DFT results

Crystal; Symmetry; System; Method; Result; lab value
CuInW2O8; C2/c; -; HSE06; "cell length a 9.699 Å; lattice constant b 11.80 Å; c-axis length 4.966 Å; density ρ 7.879 g/cm^3; average nearest-neighbor distance ⟨dNN⟩ 1.875 Å; conventional unit cell angle β 91.11 deg"; a = 9.658, b = 11.65, c = 4.986 Å (X-ray diffraction, on the paper's own axes)
Cs₃Pd₂RbTe₄; C2, #5; pressure: 2 GPa; r2SCAN; "cell length a 9.051 Å; lattice constant b 10.87 Å; c-axis length 8.050 Å; density ρ 5.657 g/cm^3; average nearest-neighbor distance ⟨dNN⟩ 3.072 Å; shortest Pd–neighbor distance in the first coordination shell 2.645 Å"; -
LiLa2AuO2Se2; P-4m2; -; r2SCAN; "cell length a 4.124 Å; c-axis length 9.112 Å; density ρ 7.198 g/cm^3; average nearest-neighbor distance ⟨dNN⟩ 2.525 Å; shortest Li–neighbor distance in the first coordination shell 2.661 Å; largest Li–ligand distance in the first coordination shell 2.916 Å"; -
Ga₄HfPt₂Zr; Amm2, #38; pressure: 16 GPa; r2SCAN; "cell length a 6.172 Å; lattice constant b 4.143 Å; c-axis length 9.592 Å; density ρ 12.71 g/cm^3; average nearest-neighbor distance ⟨dNN⟩ 2.519 Å; shortest Zr–neighbor distance in the first coordination shell 2.748 Å"; -
BaCdOSe; P6₃mc, #186; -; r2SCAN; "cell length a 4.308 Å; c-axis length 12.67 Å; density ρ 5.620 g/cm^3; average nearest-neighbor distance ⟨dNN⟩ 2.379 Å; shortest Cd–neighbor distance in the first coordination shell 2.126 Å; largest Cd–ligand distance in the first coordination shell 2.126 Å"; -
TiP-type AsZr; P6₃/mmc, #194; pressure: 5 GPa; r2SCAN; "cell length a 3.778 Å; c-axis length 12.78 Å; density ρ 6.987 g/cm^3; average nearest-neighbor distance ⟨dNN⟩ 2.674 Å; shortest Zr–neighbor distance in the first coordination shell 2.643 Å; largest Zr–ligand distance in the first coordination shell 2.767 Å"; AsZr (hexagonal, P63/mmc) at ambient pressure: a = 3.8, c = 12.87 Å
PtSiTi; F4̄3m, #216; -; r2SCAN; "cell length a 5.871 Å; density ρ 8.898 g/cm^3; average nearest-neighbor distance ⟨dNN⟩ 2.542 Å; mean nearest-neighbour (NN) distance of silicon for a coordination number of 4 2.542 Å"; -
AgSnGaF6; P312; at 10 GPa; r2SCAN; "cell length a 5.676 Å; c-axis length 4.232 Å; density ρ 5.770 g/cm^3; average nearest-neighbor distance ⟨dNN⟩ 1.977 Å; shortest Sn–neighbor distance in the first coordination shell 2.323 Å; largest Sn–ligand distance in the first coordination shell 2.323 Å"; -